1. ordered BeZnS1.5Se0.5 [P3m1]: LDA cell volume per atom 16.9 Å³/atom
2. VNb3Se10 [Pm], biaxially strained by +2% in the (001) plane: r2SCAN+D3(BJ) cell volume per atom 25.9 Å³/atom
3. V2Zr2C3N [R-3m]: r2SCAN cell volume per atom 10.7 Å³/atom
4. NbTe2 [P-6m2], -1% uniaxial strain along [1-100]: rVV10 cell volume per atom 27.7 Å³/atom; vs experimental value: unstrained NbTe2 (C2/m): volume 26.20 Å³/atom (diffraction)
5. NiAs-type BaO: r2SCAN cell volume per atom 20.5 Å³/atom
6. Sn5ZrN8 [R-3m]: r2SCAN cell volume per atom 13.3 Å³/atom
7. MgTlSbBr6 [P312]: PET-OMat-S (machine-learned potential) cell volume per atom 36.7 Å³/atom
8. Ag5ZnLa4 [Amm2]: PBEsol cell volume per atom 24.5 Å³/atom
9. Cu7Pd3 [C2/m], [001] axis strained uniaxially by +2.4%: MACE-MPA-0 (machine-learned potential) cell volume per atom 13.2 Å³/atom
10. Sn2Cd2MgTe5 [R-3m]: r2SCAN cell volume per atom 29.4 Å³/atom
11. AlW [I41/amd]: r2SCAN cell volume per atom 15.2 Å³/atom
12. GaAg2Zr [Fm-3m]: PBEsol cell volume per atom 17.5 Å³/atom